Computed values

MACE-MPA-0 (machine-learned potential) gives HfTiO4 (space group Pmmn) a mean atomic volume of 10.8 Å³/atom.

HSE06@PBE gives KAlZr2O6 (space group Amm2) (started as Amm2) a computed min. direct gap of 5.130 eV.

r²SCAN predicts that a 2D sheet of NiO8Cl2 has a computed energy band gap of 3.05 eV.

GGA-PBE predicts that cubic AlRhLi2 (space group F-43m) (+1.2% [110] uniaxial strain) has a mean density of states in a window of roughly ±0.2 eV centred on E_F of 0.335 states/eV per atom and an average band velocity magnitude at E_F of 7.753 10⁵ m/s.

WC predicts that rhombohedral AlGa2ScO6 (space group R3) (remark: doubtful) has a hole effective mass m_h* harmonically averaged over directions of 2.313 m_0.

PET-OMAD-S+D3(BJ) (machine-learned potential) gives H2CdO2 (space group P-3m1) (-1.6% biaxial strain in the (0001) plane) a lowest q = 0 optical phonon frequency ν_opt (minus sign if imaginary) of 247.8 cm⁻¹.

rVV10 gives trigonal Ge2V2Te5 (space group P-3m1) (+3% shear, axes [1-100] and [11-20]) a computed energy band gap of 0.00 eV.

GGA-PBE predicts that MgZnO2 (space group P3m1) (P3m1 order with 12% unlike pairs) (remark: doubtful: it includes the strain energy of another functional's geometry) has an E_f of -1.93 eV per atom.

MACE-MPA-0 (machine-learned potential) gives tetragonal MnHfSr2O6 (space group P4/mmm) (remark: not the ground state; without LO-TO splitting) a maximum zone-center phonon frequency (no LO-TO splitting) of 716 cm⁻¹.

SCAN predicts that ilmenite NaSbO3 (space group R-3) (+2.4% biaxial strain in the (0001) plane) has a computed energy band gap of 2.62 eV. In the lab, unstrained NaSbO3 (ilmenite, R-3) shows a band gap of 3.6 eV.

WC predicts that monoclinic NaKH2Te2 (space group Pm) (+3.6% strain along [010], no Poisson relaxation) has a computed energy band gap of 2.06 eV.

GGA-PBE gives Pb2FeBiO6 (space group Fm-3m) (at 4 GPa) a mean density of states in a window of roughly ±0.2 eV centred on E_F of 0.060 states/eV per atom, a spin polarisation in the vicinity of the Fermi level of -71.14 % and a largest atomic spin magnetic moment of 2.575 μ_B.

GGA-PBE predicts that monoclinic Co2PdTiSi4 (space group Pm) (under 8 GPa pressure) has a mean atomic volume of 12.5 Å³/atom.

PET-OMat-S (machine-learned potential) gives zinc-blende gallium bismide (+1.6% [001] uniaxial strain) a mean atomic volume of 34.1 Å³/atom.

CHGNet 0.3.0 (machine-learned potential) gives tetragonal Os2ZrMgC4 (space group P4mm) ((110) biaxial strain, ε = +1%) an E(ε) − E(0) of 2.001 meV per atom and a mean biaxial stress (tension positive) of 2.649 GPa.

GGA-PBEsol predicts that rhombohedral ordered Ga0.2Al0.8As (space group R3m) ((11-20) biaxial strain, ε = -1%) has a lattice strain perpendicular to the (11-20) planes of 0.652 %.

GGA-PBEsol predicts that tetragonal Li6O2ClBr (space group P4/mmm) ((001) biaxial strain, ε = +2%) has a lowest q = 0 optical phonon frequency ν_opt (minus sign if imaginary) of 104.5 cm⁻¹.

LDA predicts that sinoite (disilicon dinitride oxide) (+1% [100] uniaxial strain) (remark: without LO-TO splitting) has a maximum zone-center phonon frequency (no LO-TO splitting) of 1064 cm⁻¹.

rVV10 predicts that hexagonal MoWSe2Te2 (space group P-6m2) has a conduction-band effective mass of 0.48 m_0.

r2SCANh predicts that orthorhombic Ti2N2O (space group Cmc21) has a computed energy band gap of 3.10 eV.

HSE06@PBE predicts that a 2D sheet of Sn2CO2 (strained +6% along both in-plane axes) has a computed min. direct gap of 1.982 eV.

GGA-PBE predicts that cubic Na3SbSe4 (space group I-43m) (-2.4% biaxial strain in the (001) plane) (remark: without LO-TO splitting) has a maximum zone-center phonon frequency (no LO-TO splitting) of 244 cm⁻¹.

r²SCAN gives rhombohedral ordered Sr0.5Ca0.5O (space group R-3m) (+2.4% strain along [0001], no Poisson relaxation) a computed energy band gap of 3.89 eV.

GGA-PBEsol gives ε-FeSi (space group P213) (remark: doubtful: the gap is so narrow that the bands may be crossed or inverted) a computed energy band gap of 0.13 eV. When it is measured, the band gap is 0.07 eV (cubic B20, single crystal, 10 K, infrared reflectivity with Kramers-Kronig analysis).